Simulation summary

| Crystal | Symmetry | Case | Theory | Remark | Result | experimental value |
|---|---|---|---|---|---|---|
| delafossite silver indium oxide | - | biaxially strained by +0.5% in the (0001) plane | SCAN | doubtful | directional harmonic mean hole mass ⟨1/mh*⟩⁻¹ 1.190 m₀ | - |
| rhombohedral GaAlN2 | R-3m, #166 | - | DFT-LDA | doubtful | directional harmonic mean hole mass ⟨1/mh*⟩⁻¹ 0.866 m₀ | - |
| rhombohedral rubidium dichloroiodide (RbICl2) | R-3m, #166 | - | DFT (PBEsol) | - | directional harmonic mean hole mass ⟨1/mh*⟩⁻¹ 1.246 m₀; arithmetic mean of the Voigt and Reuss shear moduli 4.94 GPa; Young's modulus (Voigt–Reuss–Hill average) 13.00 GPa; C11 19.25 GPa; C12 10.64 GPa | - |
| zinc-blende GaSb | F-43m | at 3 GPa | MS2 | - | directional harmonic mean hole mass ⟨1/mh*⟩⁻¹ 0.094 m₀ | GaSb (cubic, F-43m) at ambient pressure: hole mass = 0.4 m_e |
| cubic Ba3SrCl8 | Pm-3m, #221 | - | DFT (PBE) | - | directional harmonic mean hole mass ⟨1/mh*⟩⁻¹ 1.206 m₀; E_mix (ref. SrCl2 and BaCl2, both Fm-3m) 5.222 meV atom⁻¹ | - |
| rhombohedral CaGeN2 | R-3m, #166 | - | r2SCAN meta-GGA | - | directional harmonic mean hole mass ⟨1/mh*⟩⁻¹ 0.849 m₀ | - |
| trigonal Zr2N2S | P-3m1, #164 | (0001)-plane biaxial strain: +2%, cell clamped out of plane | WC | - | directional harmonic mean hole mass ⟨1/mh*⟩⁻¹ 0.434 m₀ | - |
| antifluorite Li2Se | Fm-3m | at 3 GPa | PW91 | - | directional harmonic mean hole mass ⟨1/mh*⟩⁻¹ 0.564 m₀ | - |
| K2PdC2 | P-3m1 | +0.5% uniaxial strain along [0001] | DFT (PBE) | doubtful | directional harmonic mean hole mass ⟨1/mh*⟩⁻¹ 0.741 m₀ | - |
| wurtzite beryllium telluride | P6_3mc, #186 | - | LDA (VWN) | - | directional harmonic mean hole mass ⟨1/mh*⟩⁻¹ 0.349 m₀ | - |
| tetragonal GaYN2 | P-4m2, #115 | - | TPSS | - | directional harmonic mean hole mass ⟨1/mh*⟩⁻¹ 1.466 m₀ | - |
| orthorhombic boron nitride (BN) | Fmm2, #42 | at a pressure of 1 GPa | GFN1-xTB (tight binding) | doubtful | directional harmonic mean hole mass ⟨1/mh*⟩⁻¹ 1.391 m₀ | - |
| BeSO4 | I-4 | +1.2% biaxial strain in the (001) plane | GLLB-SC | doubtful | directional harmonic mean hole mass ⟨1/mh*⟩⁻¹ 6.000 m₀ | - |
| cubic NaLi7Se4 | P-43m, #215 | - | DFT-LDA | - | directional harmonic mean hole mass ⟨1/mh*⟩⁻¹ 0.596 m₀; E_mix (ref. Li2Se and Na2Se, both Fm-3m) 26.24 meV atom⁻¹ | - |
| trigonal BaMg2Sb2 | P-3m1, #164 | at a pressure of 1.5 GPa | LAK | - | directional harmonic mean hole mass ⟨1/mh*⟩⁻¹ 0.280 m₀ | - |
| BInN2 | I-42d | - | DFT-LDA | doubtful | directional harmonic mean hole mass ⟨1/mh*⟩⁻¹ 0.882 m₀ | - |
| zinc-blende CdTe | F-43m | - | mBJ | - | directional harmonic mean hole mass ⟨1/mh*⟩⁻¹ 0.302 m₀ | hole mass = 0.72 mₑ (of the heavy hole) |
| calcite CaCO3 | R-3c | - | MS2 | - | directional harmonic mean hole mass ⟨1/mh*⟩⁻¹ 2.713 m₀ | - |
| rock salt lithium chloride | - | biaxially strained by +3.6% in the (001) plane | DFT (PBE) | doubtful | directional harmonic mean hole mass ⟨1/mh*⟩⁻¹ 1.191 m₀ | - |
| trigonal MgBeSe2 | P3m1, #156 | - | mBJ | - | directional harmonic mean hole mass ⟨1/mh*⟩⁻¹ 0.706 m₀ | - |
| trigonal YScAlN3 | P3m1, #156 | - | DFT (PBEsol) | doubtful: the gap is so narrow that the bands may be inverted | directional harmonic mean hole mass ⟨1/mh*⟩⁻¹ 0.425 m₀ | - |
| hexagonal sodium phosphide | P6_3/mmc, #194 | - | DFT (PBE) | - | directional harmonic mean hole mass ⟨1/mh*⟩⁻¹ 0.251 m₀ | - |
| trigonal CaMg2As2 | P-3m1, #164 | - | WC | - | directional harmonic mean hole mass ⟨1/mh*⟩⁻¹ 0.236 m₀ | - |
| orthorhombic Li2PdO2 | Immm, #71 | - | DFT (PBE) | doubtful | directional harmonic mean hole mass ⟨1/mh*⟩⁻¹ 2.372 m₀ | - |
| cubic strontium fluoride | - | biaxially strained by +0.75% in the (110) plane | vdW-DF-cx | doubtful | directional harmonic mean hole mass ⟨1/mh*⟩⁻¹ 2.140 m₀ | - |
| trigonal ScCuS2 | P3m1, #156 | uniaxial strain ∥ [0001]: -0.8% | GLLB-SC | - | directional harmonic mean hole mass ⟨1/mh*⟩⁻¹ 0.611 m₀ | - |
| NaCl-type strontium telluride | - | biaxially strained by -0.8% in the (001) plane | GLLB-SC | - | directional harmonic mean hole mass ⟨1/mh*⟩⁻¹ 0.404 m₀ | - |
| wurtzite ZnO | P63mc | +2.25% biaxial strain in the (0001) plane | DFT (PBE) | - | directional harmonic mean hole mass ⟨1/mh*⟩⁻¹ 0.388 m₀; strain energy per atom 7.790 meV atom⁻¹; mean in-plane stress σ∥ (positive = tensile) 4.432 GPa | unstrained ZnO (wurtzite, P63mc): hole mass = 0.59 m_e |
| rhombohedral NaLiCo2O4 | R-3m, #166 | superlattice, 1/1 stacking | DFT (PBE) | - | directional harmonic mean hole mass ⟨1/mh*⟩⁻¹ 3.914 m₀ | - |
| rhombohedral aluminium fluoride | - | - | DFT (PBEsol) | doubtful | directional harmonic mean hole mass ⟨1/mh*⟩⁻¹ 4.104 m₀ | - |
| Li8Se3O | Pm-3m | - | PBE+D3(BJ) | - | directional harmonic mean hole mass ⟨1/mh*⟩⁻¹ 0.848 m₀ | - |
| tetragonal BaCu2Se2 | I4/mmm, #139 | (001)-plane biaxial strain: -1.5%, cell clamped out of plane | r2SCAN+SOC | - | directional harmonic mean hole mass ⟨1/mh*⟩⁻¹ 0.327 m₀ | - |